First-principles data

HISS gives δ-Al3Ni2 (P-3m1) (-2% uniaxial strain along [11-20]) an average DOS within approximately ±0.2 eV of the Fermi level of 0.192 states/eV per atom, an energy relative to the unstrained structure of 3.821 meV atom⁻¹ and an applied uniaxial stress (σ > 0 for tension) of -4.705 GPa.

vdW-DF3-opt2 gives Ti2SiGe3 (C2) an average DOS within approximately ±0.2 eV of the Fermi level of 0.370 states/eV per atom.

rev-vdW-DF2 predicts that cubic LiMgPtSb (#216) has an average DOS within approximately ±0.2 eV of the Fermi level of 0.133 states/eV per atom.

rVV10 gives 1T-HfTe2 (at a pressure of 1 GPa) an average DOS within approximately ±0.2 eV of the Fermi level of 0.280 states/eV per atom and an average Fermi velocity of 4.164 10⁵ m/s.

r2SCAN-L predicts that cubic TiRuCu4 (#216) (lattice parameters set to TiAgCu4 values) has an average DOS within approximately ±0.2 eV of the Fermi level of 1.101 states/eV per atom.

HSE06 predicts that Ba2Zn4Bi3P (C222) (+3% biaxial strain in the (001) plane, other dimensions held) (remark: doubtful) has an average DOS within approximately ±0.2 eV of the Fermi level of 0.222 states/eV per atom and an energy relative to the unstrained structure of 15.36 meV atom⁻¹.

PBEsol+SOC gives monoclinic Sn2GePb5 (#6) ((001) in-plane biaxial strain of +1.5%) an average DOS within approximately ±0.2 eV of the Fermi level of 0.172 states/eV per atom.

r²SCAN gives Sc2HfN (Immm) (+2.4% biaxial strain in the (001) plane, other dimensions held) an average DOS within approximately ±0.2 eV of the Fermi level of 0.715 states/eV per atom, an average Fermi velocity of 2.818 10⁵ m/s, an energy relative to the unstrained structure of 19.01 meV atom⁻¹ and a half-trace of the in-plane stress tensor (compression negative) of 6.795 GPa.

optB86b-vdW predicts that tetragonal TlPd5As (#123) (lattice parameters set to CdPd5As values) has an average DOS within approximately ±0.2 eV of the Fermi level of 0.157 states/eV per atom.

LDA gives rhombohedral NiF3 (#167) (lattice parameters set to PdF3 values) an average DOS within approximately ±0.2 eV of the Fermi level of 0.688 states/eV per atom and a largest atomic spin magnetic moment of 0.790 μ_B.

LDA gives Sc2C (Pnnm) an average DOS within approximately ±0.2 eV of the Fermi level of 1.095 states/eV per atom and a relative energy vs. the R-3m polymorph of 71.24 meV atom⁻¹.

PBEsol gives Sr2Cr3As2O2 (I-4m2) (at 8 GPa) an average DOS within approximately ±0.2 eV of the Fermi level of 0.363 states/eV per atom, a near-EF spin polarization of 28.11 % and a largest atomic spin magnetic moment of 2.526 μ_B. When Sr2Cr3As2O2 (I4/mmm) at ambient pressure is measured, the ordered moment is 3.1 μB (for Cr, 4 K, neutron powder diffraction).

r²SCAN predicts that orthorhombic AlB2As2Sb (#44) (lattice parameters set to GaB2As2Sb values) has an average DOS within approximately ±0.2 eV of the Fermi level of 0.069 states/eV per atom.

HSE06 gives CaAgMgSi2 (I-4m2) (on the lattice of CaAgZnSi2) an average DOS within approximately ±0.2 eV of the Fermi level of 0.155 states/eV per atom.

HSE06 predicts that trigonal GaSiSb (#164) (lattice parameters set to GaGeSb values) has an average DOS within approximately ±0.2 eV of the Fermi level of 0.030 states/eV per atom.

HSE06 predicts that rhombohedral ordered CGe0.4Si0.6 (#160) has an average DOS within approximately ±0.2 eV of the Fermi level of 0.176 states/eV per atom.

OFR2 predicts that trigonal Hf2MoC3 (#164) has an average DOS within approximately ±0.2 eV of the Fermi level of 0.228 states/eV per atom.

HSE06 gives orthorhombic Cs2HgCl (#63) (remark: doubtful) an average DOS within approximately ±0.2 eV of the Fermi level of 0.440 states/eV per atom.

rSCAN gives cubic NbMn4Al (#216) an average DOS within approximately ±0.2 eV of the Fermi level of 0.788 states/eV per atom, a near-EF spin polarization of -18.93 % and a largest atomic spin magnetic moment of 3.496 μ_B.

MS2 predicts that rhombohedral PtAu (#166) has an average DOS within approximately ±0.2 eV of the Fermi level of 0.598 states/eV per atom and an average Fermi velocity of 6.428 10⁵ m/s.

vdW-DF3-opt2 gives tetragonal BaCaZn (#129) an average DOS within approximately ±0.2 eV of the Fermi level of 0.920 states/eV per atom.

HSE06 gives trigonal HfZrRuN3 (#156) an average DOS within approximately ±0.2 eV of the Fermi level of 0.276 states/eV per atom.

optPBE-vdW gives orthorhombic ordered Ta0.5Nb0.5P (#25) ((010) in-plane biaxial strain of -0.75%) an average DOS within approximately ±0.2 eV of the Fermi level of 0.114 states/eV per atom, an energy relative to the unstrained structure of 1.911 meV atom⁻¹ and a half-trace of the in-plane stress tensor (compression negative) of -2.386 GPa.

r²SCAN predicts that TaRu5Si4 (P4/mmm) (at 4 GPa) has an average DOS within approximately ±0.2 eV of the Fermi level of 0.337 states/eV per atom.